First-principles data

According to DFT-PBEsol, hexagonal ScHfTi₄ (P6̄) has an isotropic aggregate VS of 2.842 km s⁻¹ and a θD from elastic constants of 357.0 K.
At the BLYP level, SrSc2HfO6 (R-3) shows a formation energy from the elements of -3.6 eV per atom.
At the DFT-HSE06 level, calcite CaCO3 (R-3c) shows a formation energy from the elements of -2.4 eV per atom. In experiments on it, the formation enthalpy is -2.502 eV/atom (trigonal).
According to DFT-PBEsol, orthorhombic Rh₃PtAl₄ (Pmmm) (remark: without LO-TO splitting) has a top zone-centre optical mode of 337 cm⁻¹.
According to DFT-r2SCAN, D022 MoNi₃ (remark: without LO-TO splitting) has a top zone-centre optical mode of 262 cm⁻¹.
According to AM05, MgCdSi2Sb4 (I-4) has a V/N of 30 A^3/atom.
According to PET-OMAD-S (machine-learned potential), In4NSbAs2 (Pm) has a highest Γ-point phonon frequency of the simulation cell of 460.5 cm⁻¹ and a mixing enthalpy with respect to Pmm2 In₄NAs₃ and Pmm2 In₄NSb₃ of 13.40 meV atom⁻¹.
At the DFT-r2SCAN level, trigonal WCrSi₂C₄ (P3m1) (lattice parameters set to WMoSi₂C₄ values) shows a magnetization M of 0.3 μ_B/atom.
According to DFT-r2SCAN, rhombohedral MgZn₂In₂O₆ (R3m) (+2% (112̄0) biaxial strain, out-of-plane dimension fixed) has a calculated energy band gap of 1.5 eV.
At the vdW-DF-cx level, monoclinic CdAlSiN₃ (P2₁) shows a conduction-band effective mass of 0.36 m₀.
According to DFT-PBEsol, NaMg2Cd2P3 (R-3m) has a calculated energy band gap of 0.6 eV.
According to DFT-HSE06, orthorhombic ordered Mg₀.₅Zn₀.₅S (Pna2₁) (+1% (001) biaxial strain, out-of-plane dimension fixed) has a calculated smallest direct gap of 3.901 eV.
At the HSEsol level, tetragonal ordered Hf₀.₅Ti₀.₅In₀.₅Al₀.₅ (P4mm) shows an electronic DOS in a window of about ±0.2 eV centered on the Fermi energy of 0.548 states/eV per atom and a mean Fermi velocity ⟨vF⟩ of 4.334 10⁵ m/s.
At the DFT-r2SCAN level, rhombohedral Pd₃SnSe₅ (R3) shows a bulk modulus K of 60 GPa.
At the DFT-PBEsol level, rhombohedral KRhTe₂ (R3̄m) (remark: doubtful) shows an average ε∞ of 16.65 and an orientationally averaged refractive index in the long-wavelength limit of 4.081.
At the DFT-HSE06 level, cubic PtGe₂ (Fm3̄m) shows a V/N of 18 A^3/atom. In the lab, PtGe2 (Pnnm) shows a volume of 17.39 Å³/atom (diffraction).
At the r2SCAN+SOC level, orthorhombic BaAsF (Cmcm) ((001)-plane biaxial strain: -1%) shows a strain energy per atom of 1.627 meV atom⁻¹ and a mean in-plane stress σ∥ (positive = tensile) of -1.089 GPa.
At the DFT-HSE06 level, rhombohedral Na₂NiO₂ (R3̄m) (remark: doubtful: it relaxed to a cell whose proportions differ from the given one's by over 8%) shows a V/N of 15 A^3/atom. Experimentally, Na2NiO2 (Cmc21) has a volume of 11.84 Å³/atom (diffraction).
According to M06, Ga4P3As (P3m1) has a calculated energy band gap of 2.3 eV. Experimentally, GaP0.75As0.25 (alloy, F-43m) has a band gap of 2.12 eV (300 K, indirect, single-crystal epitaxial film, optical measurement).
According to rev-vdW-DF2, cinnabar (HgS) (P3₂21) has a min. optical phonon freq. at Γ (imag. as negative) of 34.75 cm⁻¹, a lattice thermal conductivity at 300 K, averaged over x, y and z of 0.985 W/mK, an in-plane (⊥ c) lattice thermal conductivity at 300 K of 0.850 W/mK, a κL,c(300 K) of 1.256 W/mK and an average lattice thermal conductivity of the isotopically pure crystal at 300 K of 0.989 W/mK.
At the DFT-r2SCAN level, Li2AgAsS4 (I-42m) (+4.5% biaxial strain in the (100) plane) shows a c-axis length of 10.89 Å, a mass density of 3.134 g/cm3, an average nearest-neighbor distance of 2.306 Å, a smallest first-neighbour distance of arsenic of 2.192 Å, a longest As bond length in the first coordination shell of 2.192 Å and a strain perpendicular to the (100) plane of -5.460 %.
According to DFT-PBEsol, monoclinic InBY₄Sb₆ (Cm) has a formation energy from the elements of -0.3 eV per atom.
According to DFT-PBEsol, monoclinic Cs₄H₄S₂TeSe (Cm) has a V/N of 33 A^3/atom.
According to DFT-PBEsol, tetragonal AuInSn (P4/nmm) (remark: without LO-TO splitting) has a top zone-centre optical mode of 155 cm⁻¹.
According to PET-OMAD-S+D3(BJ) (machine-learned potential), AlN (Fm-3m) (-3% biaxial strain in the (110) plane, other dimensions held) has a strain energy per atom of 35.51 meV atom⁻¹ and a mean in-plane stress σ∥ (positive = tensile) of -24.83 GPa.
At the PET-OMAD-S (machine-learned potential) level, SrCaSb2N2 (Pm) shows a V/N of 22 A^3/atom.
At the Hartree-Fock level, rhombohedral NaPt₂Se₃ (R3̄m) (remark: doubtful: it relaxed to a cell whose proportions differ from the given one's by over 8%) shows a stiffness matrix element C33 of 29.88 GPa, a stiffness matrix element C44 of 0.69 GPa, a Poisson's ratio (Hill) of 0.346, a polycrystalline longitudinal sound velocity of 2.572 km s⁻¹, an isotropic aggregate VS of 1.248 km s⁻¹ and a θD from elastic constants of 142.1 K.
According to DFT-r2SCAN, orthorhombic ordered Hf₁.₅Ti₀.₅Ge (Fmm2) has an electronic DOS in a window of about ±0.4 eV centered on the Fermi energy of 0.438 states/eV per atom, a highest Γ-point phonon frequency of the simulation cell of 271.3 cm⁻¹ and a mixing enthalpy with respect to I4/mcm Hf₂Ge and I4/mcm Ti₂Ge of 23.18 meV atom⁻¹.
According to DFT (LDA), wurtzite MgTe (P6₃mc) ([112̄0] axis strained uniaxially by -3%) has a min. optical phonon freq. at Γ (imag. as negative) of 33.91 cm⁻¹, an average ε∞ of 5.635 and an orientationally averaged refractive index in the long-wavelength limit of 2.374.
According to PET-MAD-S 1.6 (machine-learned potential), cubic AgTeF₆ (Fm3̄m) has a formation energy from the elements of -1.8 eV per atom.
According to WC, tetragonal LuAgF₄ (P4/mmm) (remark: without LO-TO splitting) has a top zone-centre optical mode of 438 cm⁻¹.
At the DFT-PBEsol level, rhombohedral ordered Cd₀.₂Zn₀.₈Te (R3m) shows a min. optical phonon freq. at Γ (imag. as negative) of 25.57 cm⁻¹.